First-principles data

According to r2SCAN meta-GGA, LaZrBi (P4/nmm) has a lattice constant a of 4.501 Å, a lattice constant c of 8.758 Å, a density of 8.221 g/cm³, a mean distance to the nearest neighbour of 3.190 Å and a mean distance from Bi to its 9 nearest neighbours of 3.251 Å.
According to r2SCAN meta-GGA, SbGaO3 (Pcca) has a hole mass (harmonic mean over directions) of 1.024 m_e.
At the rVV10 level, Sn3TeS2Se3 (P3m1) shows a density of states within about 0.2 eV of the Fermi level of 0.225 states/eV per atom.
At the DFT (PBEsol) level, KFeO6Cl (P312) (remark: without LO-TO splitting) shows a top optical phonon of 785 cm-1.
According to rVV10, HfTiTe4 (P2/m) has a lowest optical phonon at the zone centre (negative if imaginary) of 59.20 cm⁻¹.
According to BEEF-vdW, Ni3InSn2 (R32) has an energy of formation of -0.16 eV/atom.
At the PET-OMat-S (machine-learned potential) level, Mg3BN3 (P4/mmm) (started as P4/mmm) shows an elastic constant C44 of 35.88 GPa, a Poisson's ratio (Hill average) of 0.288, a longitudinal speed of sound in a polycrystal of 8.196 km/s, a transverse speed of sound in a polycrystal of 4.475 km/s and an elastic Debye temperature of 669.9 K.
According to DFT (PBEsol), NaSbSSe (R3m) (remark: without LO-TO splitting) has a top optical phonon of 235 cm-1.
According to DFT (PBEsol), Nb8Ni3Ru (C2/m) (remark: doubtful: the cell and its end members may not have kept one structure) has an energy of mixing from Nb2Ru and Nb2Ni in the I4/mmm structure of 39.75 meV/atom.
At the HSE06 hybrid DFT level, Cu2NiSiS3Te (Cm) shows a volume of 19.7 Å³/atom.
According to EAM (force field), WMo2 (P-1) (under biaxial strain of +3% in the (010) plane) (remark: without LO-TO splitting) has a top optical phonon of 275 cm-1.
According to DFT (PBEsol), Pt2Mo-type MoNi2 (Immm) has a volume of 11.9 Å³/atom.
According to r2SCAN meta-GGA, TiNb3Si8 (Cm) has a mean distance from Nb to its 10 nearest neighbours of 2.705 Å and a mean distance from Ti to its 10 nearest neighbours of 2.677 Å.
At the r2SCAN+SOC level, KSmSe2 (R-3m) shows a density of states within about 0.2 eV of the Fermi level of 0.690 states/eV per atom, a largest spin moment on one atom of 5.000 μB and a largest orbital moment on one atom, in size of 0.517 μB.
At the r2SCAN meta-GGA level, Ag2TlGaSSe3 (P1) (remark: without LO-TO splitting) shows a top optical phonon of 320 cm-1.
At the HSEsol level, Hg4MgSe4Te (Imm2) shows a theoretical band gap of 0.24 eV.
At the r2SCAN meta-GGA level, cubic KTaO3 shows a lattice constant a of 3.996 Å, a density of 6.976 g/cm³, a mean distance to the nearest neighbour of 2.163 Å, a shortest distance from Ta to its first shell of neighbours of 1.998 Å and a longest distance from Ta to its first shell of neighbours of 1.998 Å. When it is measured, a = 3.984 Å (X-ray powder diffraction) and the density is 7.013 g/cm³ (perovskite type, X-ray cell volume).
At the DFT (PBEsol) level, VPd2 (Cmcm) shows a lowest optical phonon at the zone centre (negative if imaginary) of 110.3 cm⁻¹.
At the HSE06+D3 level, PS (C2/c) (at 2 GPa) (remark: without LO-TO splitting) shows a top optical phonon of 496 cm-1.
According to PET-OMAD-S (machine-learned potential), La3Bi2S (Immm) has an energy of formation of -1.27 eV/atom.
According to r2SCAN meta-GGA, InAlWO6 (P-31c) (+2% biaxial strain in the (0001) plane) has a volume of 11.2 Å³/atom.
At the r2SCAN+D3(BJ) level, Hf2VW (Fm-3m) shows a volume of 18.2 Å³/atom.
According to HISS, Ba2Pt3 (P-3m1) has a volume of 34.2 Å³/atom.
According to PET-OMat-S (machine-learned potential), Sc4RuCo (I422) has a shear modulus (Hill average) of 20.95 GPa, a Young's modulus (Hill average) of 58.14 GPa, an elastic constant C11 of 125.7 GPa, an elastic constant C12 of 82.06 GPa, an elastic constant C13 of 52.24 GPa and an elastic constant C33 of 153.5 GPa.